Computed values

* FeAl5 (I4/mcm): DFT-r2SCAN maximum local moment m_max 1.28 μ_B, magnetization 0.00 T, absolute spin polarisation at the Fermi level 0.00 %, energy of the lowest non-ferromagnetic order relative to the ferromagnetic state -8 meV per magnetic atom
* Ga₅Mn₂ (P4/mbm, No. 127): DFT-r2SCAN (remark: the magnetic order is undecided) maximum local moment m_max 2.87 μ_B, magnetization 0.58 T, absolute spin polarisation at the Fermi level 27 %, energy of the lowest non-ferromagnetic order relative to the ferromagnetic state 1 meV per magnetic atom; vs experiment: ordered moment = 1.777 μB (for Mn, neutron diffraction), saturation moment per atom = 0.3871 μB (magnetisation measurement)